Computed values

## monoclinic iodine chloride in P2₁/c
BEEF-vdW results
formation energy: -0.2 eV/atom
lab value: formation enthalpy -8.4 kcal/mol (298 K)

## corundum-type Ti2O3 in R-3c
PET-OMat (a learned potential that was trained on PBE), at its own relaxed structure and not DFT's results
volume: 11 Å³/atom
lab value: volume 10.53 Å³/atom (diffraction)

## cubic Y2O3 in Ia-3
DFT (PBE) results
longitudinal speed of sound: 6.69 km/s
transverse speed of sound: 3.56 km/s
Debye temperature: 478 K
lab value: longitudinal speed of sound 6.88 km/s (at room temperature, by a pulse-echo method, on a polycrystal), transverse speed of sound 3.609 km/s (cubic, polycrystal, 298 K, resonance), Debye temperature 460 K (approximate)

## rhombohedral bismuth(III) telluride in R3̄m
HSE06+D3 results
remark: the highest of several in any direction
LO phonon at Γ: 154 cm⁻¹

## hexagonal BaV₆O₁₁ in P6₃/mmc
r2SCAN+rVV10 results
elastic constant C33: 302 GPa
elastic constant C44: 98.9 GPa
elastic constant C66: 91.1 GPa

## BaZnP2O7 in P-1
r2SCAN0 results
formation energy: -2.7 eV/atom

## OsGe2 in C2/m
rVV10 results
volume: 17 Å³/atom

## Heusler Ni₂VSn
r2SCAN+rVV10 results
volume: 13 Å³/atom
lab value: volume 13.74 Å³/atom (diffraction)

## monoclinic Na₂In₂GeSe₆ in Cc, on the r2SCAN+rVV10 structure
r2SCAN0 results
calculated least direct gap: 3.28 eV
lab value: band gap 2.47 eV (powder, UV-vis-NIR diffuse reflectance)

## rock-salt silver monofluoride
r2SCAN0 results
volume: 15 Å³/atom
lab value: volume 14.89 Å³/atom (diffraction)

## NiAs-type manganese monoarsenide
vdW-DF3-opt2 results
volume: 15 Å³/atom
lab value: MnAs (Pnma): volume 16.73 Å³/atom (diffraction)

## chalcopyrite zinc tin diarsenide
DFT (LDA) results
volume: 24 Å³/atom
lab value: volume 25.04 Å³/atom (diffraction)

## alpha-tin(II) selenide in Pnma
r2SCAN0 results
calculated band gap: 2.1 eV
lab value: band gap 0.99 eV (orthorhombic (GeS-type, Pnma), single crystal, 20 K, x-polarised optical absorption)

## smithsonite (zinc(II) carbonate)
rVV10 results
elastic constant C33: 149 GPa
elastic constant C44: 40.5 GPa
elastic constant C66: 65.4 GPa

## KAl3(SO4)2(OH)6 in R-3m
SCAN results
bulk modulus: 69 GPa

## 3R-zirconium(II) chloride in R3m
rev-vdW-DF2 results
lattice constant a: 3.384 Å
lattice constant c: 19.357 Å
lab value: a = 3.382, c = 19.378 Å (3-layer polytype, single crystal, single-crystal X-ray diffraction)